GGA-PBEsol gives orthorhombic Mg2GeO4 in #74 (in the Mg2SiO4 lattice) a calculated band gap of 3.3 eV. In the lab, Mg2GeO4 (spinel, Fd-3m) shows an optical gap of 5.1 eV (film, spectroscopic ellipsometry).
r²SCAN gives La2CrCoO6 in R-3 (remark: doubtful: the run may have ended in a false, metastable or unconverged electronic or spin state) a calculated band gap of 0.0 eV.
HSE06 gives orthorhombic Cs3Au2I in #71 a calculated band gap of 3.3 eV.
r²SCAN predicts that monoclinic K2Cd2OSe2 in #12 (+1.5% biaxial strain parallel to (010)) has a calculated band gap of 1.7 eV.
HSE06 predicts that rhombohedral ordered AlP0.75Sb0.25 in #160 (uniaxial ε_[0001] = +2.4%, ε⊥ = 0) has a calculated band gap of 0.6 eV.
WC gives BaSrSeTe in R3m a calculated band gap of 1.9 eV.
TM predicts that tetragonal CaCo2Ge2 in #139 has a calculated band gap of 0.0 eV.
HSE06 gives orthorhombic MgZnTh2N4 in #25 a calculated band gap of 1.5 eV.
r²SCAN predicts that tetragonal Cs2Mg2AsSb in #99 has a calculated band gap of 1.3 eV.
HSE06 predicts that LaCoH6 in R-3m has a calculated band gap of 3.1 eV.
HSE06 gives orthorhombic Mo in #70 a calculated band gap of 0.0 eV. Measurements on Mo (Im-3m) find a band gap of 0 eV (a metal, no gap).
r²SCAN50 predicts that monoclinic SnPbSi2O8 in #12 has a calculated band gap of 6.2 eV.